Task: estimate the PBEsol result for ZnScSb (space group F-43m).
Answer: lowest optical phonon at the zone centre (negative if imaginary) 127.4 cm⁻¹

Q: What does PBE give for rock-salt BP?
A: The density of states within about 0.2 eV of the Fermi level is 0.380 states/eV per atom and the mean Fermi velocity is 11.02 10⁵ m/s.

Measurements on unstrained ScS (Fm-3m) find a volume of 17.23 Å³/atom (diffraction).
Q: What does PBEsol give for B1 ScS (ε_[110] = +1.5%, uniaxial)?
A: The volume is 17.1 Å³ per atom.

Task: estimate the GW (G₀W₀@PBE) result for NiTiSi (space group F-43m).
Answer: calculated band gap 1.13 eV

Q: What does PBEsol give for In2AlSb2As (space group I-4m2)?
A: The elastic constant C44 is 32.17 GPa, the Poisson's ratio (Hill average) is 0.287, the Vickers hardness (empirical estimate) is 3.739 GPa, the longitudinal speed of sound in a polycrystal is 3.994 km/s, the transverse speed of sound in a polycrystal is 2.183 km/s and the elastic Debye temperature is 231.7 K.

Task: estimate the r2SCAN+D3(BJ) result for defect chalcopyrite Ga2HgSe4.
Answer: volume 25.7 Å³ per atom

Task: estimate the PBEsol result for PdIr (space group P4/mmm).
Answer: density of states within about 0.4 eV of the Fermi level 1.289 states/eV per atom, shear modulus (Hill average) 133.4 GPa, Young's modulus (Hill average) 347.6 GPa, highest zone-centre vibration of the computed cell 237.8 cm⁻¹, energy of mixing from Pd and Ir in the Fm-3m structure 171.3 meV/atom and Poisson's ratio (Hill average) 0.303

Task: estimate the PET-OMAD-S (machine-learned potential) result for BeZnS2 (space group R3m) (remark: without LO-TO splitting).
Answer: top optical phonon 578 cm⁻¹